| compound | space group | case | lab value | method | remark | result |
|---|---|---|---|---|---|---|
| monoclinic FeMgK2F6 | C2/m | - | - | RPBE | doubtful: it includes the strain energy of another functional's geometry | formation energy -2.71 eV/atom |
| hexagonal scandium diboride | P6/mmm | on the lattice of YB2 | - | GGA-PBEsol | without LO-TO splitting | highest zone-center phonon frequency 591 cm-1 |
| Co2GeSi | P21 | +1% biaxial strain in the (001) plane | - | GGA-PBEsol | - | volume 11.4 Å³/atom |
| ZnCdCo4O8 | F-43m | - | - | CHGNet 0.3.0 (machine-learned potential) | without LO-TO splitting | highest zone-center phonon frequency 624 cm-1 |
| Ta2NbMoC4 | C2/m | -1.5% biaxial strain in the (100) plane | - | TPSS | - | density of states within about 0.2 eV of the Fermi level 0.320 states/eV per atom |
| Ag6Cl5I | Cmmm | - | - | PET-OMat-S (machine-learned potential) | without LO-TO splitting | highest zone-center phonon frequency 176 cm-1 |
| tetragonal Th2PO2I | P4mm | - | - | MACE-MPA-0 (machine-learned potential) | without LO-TO splitting | highest zone-center phonon frequency 464 cm-1 |
| MoReS4 | P-3m1 | at 6 GPa | - | PBE+D3(BJ) | - | lattice constant a 3.079 Å; lattice constant c 22.88 Å; density 7.257 g/cm³; mean distance to the nearest neighbour 2.380 Å |
| orthorhombic Mo3WTe8 | Pmm2 | - | - | PBE+rVV10L | - | theoretical smallest direct gap 0.823 eV |
| monoclinic SnGeSiO6 | P2 | - | - | GGA-PBE | - | formation energy -1.81 eV/atom |
| ZB indium(III) phosphide | - | +1% biaxial strain in the (001) plane, other dimensions held | - | GFN1-xTB (tight binding) | - | energy relative to the unstrained cell 2.381 meV/atom; mean in-plane stress, positive in tension 1.394 GPa |
| Al5PAs4 | R3m | - | - | PET-MAD-S 1.6 (machine-learned potential) | - | bulk modulus 70 GPa |
| hexagonal CrMoS4 | P-6m2 | - | - | SevenNet-0+D3(BJ) (machine-learned potential) | - | elastic constant C44 17.31 GPa |
| cubic Ag7Li | Fm-3m | +3% shear strain between [001] and [110] | - | GGA-PBE | - | theoretical band gap 0.00 eV |
| tetragonal Au2SrO4 | I4_1/a | - | a = 6.182, c = 10.17 Å (diffraction) | DFT-LDA | - | lattice constant a 6.093 Å; lattice constant c 10.10 Å; density 9.668 g/cm³; mean distance to the nearest neighbour 2.071 Å |
| orthorhombic Ti2N2O | Cmc2_1 | - | - | GGA-PBE | - | bulk modulus 101 GPa |